Computed values

Q: What does DFT (PBE) give for the (111) surface plane of body-centered cubic gold (12.4 Å thick)?
A: The specific surface energy is 0.86 J/m².
In experiments on Au (Fm-3m), the mean surface energy is 1.41 J/m² (at melting point, in vacuum, zero creep).

Task: estimate the DFT (PBE) result for a neutral Ge vacancy (next to 2 Ge and 2 Si) in Si3Ge2Sn (Imm2) (30-atom cell).
Answer: average outward breathing displacement of the defect's nearest neighbours -0.602 Å and maximum change in position of a host atom 2.128 Å

Q: What does DFT (PBE) give for TaWN2 (P-6m2)?
A: The average volume per atom is 10.6 A^3/atom.

Q: What does DFT (PBEsol) give for the (10-10) surface of h-MgO (P63/mmc) (12.1 Å film)?
A: The theoretical direct gap Eg,dir is 3.090 eV.
As measured, bulk MgO (rock salt, Fm-3m) has a band gap of 7.7 eV.

Q: What does HSEsol give for Sn2GeSiO8 (P2/m)?
A: The theoretical largest spacing between adjacent energy levels near the Fermi level is 3.276 eV and the theoretical E_gap (HOMO-LUMO) is 3.276 eV.

Q: What does DFT (PBE) give for the (100) surface of TaNiAl2 (I-4m2) (5.6 Å film)?
A: The work function Φ is 4.45 eV.

Q: What does DFT-LDA give for the (101) surface of ε-TiH2 (I4/mmm) (5.1 Å film)?
A: The DOS within ~0.2 eV of EF is 0.738 states/eV per atom.

Task: estimate the DFT (PBE) result for the (001) surface of ZrSi2 (Cmcm) (9.1 Å film).
Answer: work function Φ 4.08 eV
When ZrSi2 (Cmcm) is measured, the work function is 3.95 eV.

Q: What does DFT (PBEsol) give for a neutral Li interstitial defect in LaOI (lanthanum oxide iodide) (#129) (supercell size: 24 atoms)?
A: The maximum change in position of a host atom is 0.070 Å.

Q: What does DFT (PBEsol) give for the (110) surface plane of Be₃ZnO₄ (#38) (5.1 Å thick)?
A: The ionization energy is 6.42 eV.

Q: What does r2SCAN meta-GGA give for neutral antisite Te on the Cd sublattice in AgCd₂AlTe₄ (#25) (32-atom simulation cell, with respect to the elemental phases)?
A: The formation energy E_f is 2.16 eV.

Q: What does DFT (PBE) give for the (11-20) surface plane of ordered Cd₀.₅Hg₀.₅S₀.₅Se₀.₅ (#156) (6.5 Å thick)?
A: The specific surface energy is 0.21 J/m².

Q: What does BLYP+D3 give for ordered Mg₀.₇₅Zn₀.₂₅O (#65)?
A: The E_f is -2.74 eV per atom.

Task: estimate the HSE06@PBE result for the (110) surface plane of KF (potassium fluoride) (#225) (5.6 Å thick).
Answer: theoretical direct gap Eg,dir 6.375 eV
In the lab, bulk KF (Fm-3m) shows a band gap of 10.8 eV.

Task: estimate the DFT-LDA result for a neutral vacant Cl site in CaFCl (#129) (biaxial ε∥ = +0.75% on (001), 24 atoms/cell).
Answer: theoretical largest spacing between adjacent energy levels near the Fermi level 4.300 eV and theoretical E_gap (HOMO-LUMO) 0.251 eV

Q: What does DFT (PBE) give for a neutral N vacancy (site 3 of 4) in TaNb5N6 (Pmm2) (24-atom cell)?
A: The average outward breathing displacement of the defect's nearest neighbours is 0.017 Å and the maximum change in position of a host atom is 0.017 Å.

Task: estimate the DFT-LDA result for a 2D form of ordered GaTe₀.₂₅Se₀.₂₅S₀.₅ (remark: doubtful).
Answer: ionization energy 5.37 eV

Task: estimate the DFT (PBE) result for the (100) surface plane of TaMoGe₂Si₂ (#12) (12.2 Å thick).
Answer: DOS within ~0.2 eV of EF 0.572 states/eV per atom

Task: estimate the HSE06@PBE result for the (0001) surface plane of hexagonal germanium oxide (7.6 Å thick).
Answer: theoretical band-gap energy 4.55 eV
As measured, bulk GeO2 (hexagonal, quartz type, P3121) has a band gap of 6.6 eV.

Task: estimate the DFT (PBEsol) result for the (010) surface plane of NaCoF₄ (#65) (10.7 Å thick) (remark: doubtful).
Answer: total magnetic moment per atom 0.67 Bohr magnetons per atom

Q: What does DFT (PBEsol) give for a Ni substitutional on In in ordered In₀.₅Ga₀.₅Te (#166) (1-in-7 replacement)?
A: The ΔE_sub is 0.65 eV.

Q: What does PBE+D3(BJ) give for a neutral S vacancy (next to 3 W) in TaWS4 (P-6m2) (24-atom cell, from the pure elements)?
A: The formation energy E_f is 3.84 eV.

Task: estimate the DFT (PBEsol) result for ordered Hf₀.₅Zr₀.₂₅Ti₀.₂₅N (#12).
Answer: Debye temperature (elastic) 595.2 K

Task: estimate the DFT (PBEsol) result for the (010) surface plane of InGaS₃ (#8) (7.7 Å thick).
Answer: CBM depth below vacuum 4.44 eV

Task: estimate the DFT (PBEsol) result for neutral antisite Hf on the Ge sublattice in ordered Hf₀.₅Ti₀.₅Ge₀.₅Si₁.₅ (#5) (supercell size: 36 atoms).
Answer: DOS within ~0.4 eV of EF 0.390 states/eV per atom

Task: estimate the PW91 result for a slab model of the (111) surface of Mo (molybdenum) (~13 Å thick, outermost Mo replaced by Nb).
Answer: DOS within ~0.2 eV of EF 0.952 states/eV per atom

Q: What does DFT (PBE) give for the (110) surface plane of CuSnAs₂ (#122) (8.2 Å thick)?
A: The mean NN distance is 2.431 Å, the film thickness t from the outermost nuclear positions is 6.934 Å and the shortest interatomic contact is 2.348 Å.

Task: estimate the DFT-LDA result for neutral antisite In on the P sublattice (site 2 of 2) in In₃P₂As (#156) (supercell size: 24 atoms).
Answer: average outward breathing displacement of the defect's nearest neighbours 0.167 Å and maximum change in position of a host atom 0.174 Å

Q: What does PBE+D3(BJ) give for SnZnSe2 (R3m)?
A: The lowest zone-center optical phonon frequency (negative if imaginary) is 36.43 cm⁻¹.

Q: What does DFT (PBE) give for η-AuSn₄ (#68)?
A: The average volume per atom is 26.2 A^3/atom.
Measurements on AuSn4 (Aea2) find a volume of 24.84 Å³/atom (diffraction).

Q: What does r2SCAN meta-GGA give for a Ta substitutional on Hf in ordered Hf₀.₂₅Ti₀.₇₅Si (#6) (1-in-4 replacement)?
A: The DOS within ~0.4 eV of EF is 0.343 states/eV per atom.

Task: estimate the rigid-ion Morse (force field) result for the (100) surface plane of ordered Mg₀.₈Zn₀.₂O (#12) (12.9 Å thick).
Answer: specific surface energy 2.87 J/m²